crystal, space group, case, theory, calculated band-gap energy [eV], observed
MnPb2, I4/mcm, in the MnSn2 lattice, HSE06 hybrid DFT, 0.0, -
HfZrMoPd, P4mm, -, TPSS, 0.0, -
Y3RhAl3Sn2, P-62m, -, DFT (PBEsol), 0.0, -
In6BiSbTe4, C2/m, -, HSE06 hybrid DFT, 0.0, -
ilmenite-type zinc metagermanate, R-3, -, r²SCAN+D3(BJ)-ATM, 3.2, -
B2NP, I-42d, "ε_[100] = -2%, uniaxial", vdW-DF-cx, 2.2, -
barium nitride hydride, R3m, -, DFT (PBEsol), 1.4, -
alpha-boron suboxide, -, at p = 6 GPa, DFT (PBEsol), 1.9, -
Ga2Sc2AlN5, R3m, at 3 GPa, GW (G0W0 from HSE06), 2.0, -
CsTiO6Cl, P312, under biaxial strain of +2.4% in the (0001) plane, B1WC, 2.5, -
Co2Pt8ZnCd, I4/mmm, at p = 5 GPa, DFT (PBEsol), 0.0, -
magnesium metagermanate, Cmcm, in the MgSiO3 lattice, HSE06 hybrid DFT, 6.2, "unstrained MgGeO3 (Pbca): optical gap 5.68 eV (polycrystal, 295 K, diffuse reflectance)"
BaSr2V2O8, R3m, -, HSE06 hybrid DFT, 5.4, -
SrLaAgSe3, Cmcm, -, HSE06 hybrid DFT, 2.3, -
NiAs-type BaO, P63/mmc, started as P63/mmc, HISS+SOC, 4.4, "BaO (rocksalt, Fm-3m): band gap 4.0 eV"
chalcopyrite copper aluminum disulfide, -, "uniaxial ε_[001] = +3%, ε_⊥ = 0", HISS, 3.7, unstrained CuAlS2 (I-42d): band gap 3.46 eV
Pb4CdSTe4, R-3m, -, r²SCAN0+SOC, 1.0, -
Ca2HfSe4, I4/mmm, -, HSE06 hybrid DFT, 0.5, -
silicon-III, -, under biaxial strain of -3% in the (001) plane, MN12-SX, 0.2, unstrained Si (Ia-3): band gap 0.03 eV (far-infrared transmission)
Rb2LiTlCl6, Fm-3m, -, r²SCAN+D4, 2.1, -
MgZn4Se3Te2, Cm, under biaxial strain of +1% in the (001) plane, HSE06 hybrid DFT, 2.2, -
anatase TiO2, I41/amd, +4.5% shear strain between [100] and [001], DFT (PBEsol), 2.1, "unstrained TiO2 (anatase, I41/amd): band gap 3.2 eV (bulk)"
rubidium hydrosulfide, Cmcm, "(001) plane strained biaxially by +2%, remaining dimensions unchanged", HSE06 hybrid DFT, 4.1, -
LiBaAs, P-6m2, -, PBE0@PBE, 1.9, -
MgCd3Te2S2, Fmm2, -, HSE06 hybrid DFT, 1.7, -
V4PdPt, P2/m, -, vdW-DF-cx, 0.0, -
TaNbCu2Si4, P4mm, -, HSE06 hybrid DFT, 0.0, -
CoNi2Ga, P4/mmm, in the PtNi2Ga lattice, HSE06 hybrid DFT, 0.0, -
stibnite (antimony trisulfide), Pnma, -, evGW@r²SCAN, 1.8, band gap 1.7 eV (0 K)
GaAl3P3Sb, Cm, at p = 4 GPa, r2SCAN meta-GGA, 0.8, -
Mg3Zn4S7, R3m, on the lattice of Mg3Zn4Se7, HSE06 hybrid DFT, 2.8, -
Fr2ZnF5, P4/mmm, -, HSE06 hybrid DFT, 0.0, -